First-principles data

W2Ru (P4/mmm, tetragonal), constrained to the Ta2Ru lattice by PBEsol+DMFT -> calculated band gap 0.00 eV
rock-salt MgSe (Fm-3m) by GW (G0W0@LDA) -> calculated band gap 2.75 eV [measured: MgSe (zincblende, F-43m): band gap 4.0 eV]
LaAu3Cu2 (P6/mmm, hexagonal) by PBEsol -> calculated band gap 0.00 eV
SrAu (R-3m, rhombohedral) by r²SCAN -> calculated band gap 0.00 eV
Cd2InAl3O8 (R-3m) by GW (G0W0@HSE06) -> calculated band gap 4.13 eV
YBrCl2 (P1, triclinic) by HSE06+D3(BJ) -> calculated band gap 5.22 eV
Sc3NiGa3Ge2 (P-62m) by HSE12s+SOC -> calculated band gap 0.00 eV
In4GaSb3As2 (R3m, rhombohedral) by HSE06 -> calculated band gap 0.00 eV
γ-GaSe (R3m), +2.4% uniaxial strain along [1-100] by GLLB-SC -> calculated band gap 1.54 eV [measured: unstrained GaSe (R3m): band gap 2.0 eV]
1T-TiTe2 (P-3m1), +4.5% shear strain between [1-100] and [0001] by rVV10 -> calculated band gap 0.00 eV [measured: unstrained TiTe2 (P-3m1): band gap 0 eV (metallic, no gap)]
Hf4Pd (I4/mmm, tetragonal) by OFR2 -> calculated band gap 0.00 eV
Bi4SSeTe4 (Cm, monoclinic) by PBEsol+D3(BJ) -> calculated band gap 0.41 eV